[PBEsol] NaY2AgSe4 (P2/m), -1% uniaxial strain along [010] (remark: without LO-TO splitting): highest-frequency Γ mode without LO–TO splitting = 219 1/cm
[G0W0+BSE] KAgB2O4 (Cm, #8): Eb (lowest direct exciton) = 1.592 eV, optical gap (lowest bright exciton) = 5.772 eV, index of refraction n at a wavelength of 589 nm accounting for electron-hole attraction = 1.602
[r2SCAN] Ca2CdZnSe4 (R3m, #160): density = 3.932 g/cm3, average nearest-neighbor distance = 2.623 angstrom, a = 4.361 angstrom, c-axis lattice parameter = 44.13 angstrom, average Ca-site bond length (4 nearest neighbors) = 2.788 angstrom
[PBEsol] ZrPd2O6 (P-31m, #162) (remark: doubtful): static k value = 23.1
[LDA] TiMn7Ge4 (C2/m, #12): density of states within about 0.4 eV of the Fermi energy = 0.935 states/eV per atom, near-EF spin polarization = -5.56 %, largest local spin magnetic moment μ_spin = 2.200 Bohr magnetons
[r2SCAN] Ga5P3As2 (Cm, #8) (remark: without LO-TO splitting): highest-frequency Γ mode without LO–TO splitting = 373 1/cm
[HSE06] CsSnFBr2 (P21/m), at 3 GPa: longest Br bond length in the first coordination shell = 2.946 angstrom, relative volume change = -14.83 %
[PBEsol] Sr2Ca2Ru4SiGe3 (I4mm), +0.8% biaxial strain in the (001) plane: density of states within about 0.4 eV of the Fermi energy = 0.437 states/eV per atom, energy relative to the unstrained structure = 1.340 meV per atom, mean in-plane stress (negative in compression) = 1.325 GPa
[PET-OMAD-S+D3(BJ) (machine-learned potential)] SeO2 (Pmc21), +2% uniaxial strain along [010]: V/N = 13.5 Å³ per atom; vs experiment: unstrained SeO2 (P42/mbc): volume = 14.58 Å³/atom (139 K, diffraction)
[r2SCAN+D3(BJ)] Cd4SnGeO8 (C2/m, #12): formation energy = -1.51 eV per atom
[HSE06] Ca2InO3F (P4/nmm, #129): calculated minimum direct band gap = 4.689 eV
[PBEsol] ScCuOTe (P4/nmm, #129): formation energy = -1.73 eV per atom
[HSE06] In2S3 (indium sulfide) (R-3c, #167), -3% (11-20) biaxial strain, out-of-plane dimension fixed (remark: without LO-TO splitting): highest-frequency Γ mode without LO–TO splitting = 382 1/cm; vs experiment: unstrained In2S3 (beta, I41/amd): highest zone-centre phonon = 368 cm⁻¹ (300 K, Raman)
[PET-MAD-S 1.6 (machine-learned potential)] Cs2CaCd2Te4 (C2/m, #12): modulus of rigidity (Hill average) = 12.62 GPa, VRH Young's modulus = 31.29 GPa, Poisson's ratio (Voigt–Reuss–Hill average) = 0.240, longitudinal sound velocity vl (polycrystalline) = 2.715 km/s, polycrystalline transverse sound velocity = 1.588 km/s, Debye temperature from elastic constants = 155.4 K
[PBEsol] Ni2PtFe (P4/mmm, #123): density of states within about 0.4 eV of the Fermi energy = 0.933 states/eV per atom, near-EF spin polarization = -52.22 %, highest phonon frequency at q = 0 for the cell used in the calculation = 277.2 1/cm, largest local spin magnetic moment μ_spin = 3.026 Bohr magnetons, Ni3Fe–Pt3Fe mixing energy (Pm-3m endmembers as reference) = -40.15 meV per atom
[PBEsol] MgScGa6 (P4/mmm, #123): V/N = 17.1 Å³ per atom